Simulation summary

Formula, Space group, measured, Method, Remark, Result
rhombohedral MgSr₂SbO₆, R-3, -, r²SCAN, -, per-atom electron population of the occupied Sb(5s) states 0.6; centroid of the occupied Sb 5s PDOS (E_F = 0) -7.37 eV; per-atom electron population of the occupied Sb(5p) states 1.0; centroid of the occupied Sb 5p PDOS (E_F = 0) -4.20 eV; per-atom electron population of the occupied O(2p) states 5.2; centroid of the occupied O 2p PDOS (E_F = 0) -1.83 eV
monoclinic C₅H₄NO₃PSn, P2₁/c, "volume 12.43 Å³/atom (110 K, diffraction)", r²SCAN+rVV10, -, volume 12.3 Å^3/atom
Ag2PO3F, C2/c, -, r²SCAN, -, effective electron mass at 15° to the a direction 0.43 m₀; effective mass of electrons along the crystallographic b axis 0.52 m₀; electron mass 15° off the ab-plane normal 0.52 m₀
monoclinic Ca₃CuGa₃ intermetallic, C2/m, -, r²SCAN, -, reflectivity at 450 nm 52 %; reflectivity at 550 nm 59 %; reflectivity at 633 nm 61 %; reflectivity at 650 nm 62 %
tetragonal CoRuGa₂ intermetallic, P4/mmm, -, r²SCAN, -, "CIE L* 74; CIELAB a* (+ red, − green) 2; b* (CIELAB color) 5; CIELAB chroma C* 5"
triclinic C₁₆H₁₂O, P-1, -, r²SCAN+rVV10, -, Pugh's ratio B/G 2.14; speed of longitudinal sound waves 3.65 km s⁻¹; S-wave velocity V_S 1.96 km s⁻¹; v_m 2.18 km s⁻¹; Debye temperature T_D 311 K; minimum lattice thermal conductivity 0.96 W/m-K
tetragonal Sr₂Ca₂Mg intermetallic, I4/mmm, -, r²SCAN, "metallic, and in good metals electrons carry most of the heat", electronic part of the thermal conductivity at room temperature derived from the electrical resistivity via the W–F law 33 W/m-K; Pugh's ratio B/G 2.33; speed of longitudinal sound waves 3.53 km s⁻¹; S-wave velocity V_S 1.85 km s⁻¹; v_m 2.06 km s⁻¹; Debye temperature T_D 175 K; minimum lattice thermal conductivity 0.33 W/m-K
rhombohedral nickel gold sulfide NiAuS₂, R-3m, -, r²SCAN, -, "ε″ (interband, 0.5 eV) 11; ε″ (interband, 0.75 eV) 5.4; ε″ (interband, 1 eV) 12; ε″ (interband, 1.25 eV) 27; ε″ (interband, 1.5 eV) 11; ε″ (interband, 2 eV) 9.8"
triclinic C₁₈H₂₄I₂, P-1, -, r²SCAN+rVV10, -, E(VB) − E(VB−1) 0.24 eV
tetragonal Ca₂YIn₉ intermetallic, P4/mmm, -, r²SCAN, -, ε_1 at 633 nm -27; Im(ε) at 633 nm 19
calcite-type CrBO₃, -, -, r²SCAN+U shifted to the HSE06 gap, -, index of refraction at 589 nm for light polarized perpendicular to the c-axis 2.04; RI at 589 nm (along c) 1.96
monoclinic VNi₂TeSe₂, P2₁/m, -, r²SCAN+rVV10, -, volume 19.5 Å^3/atom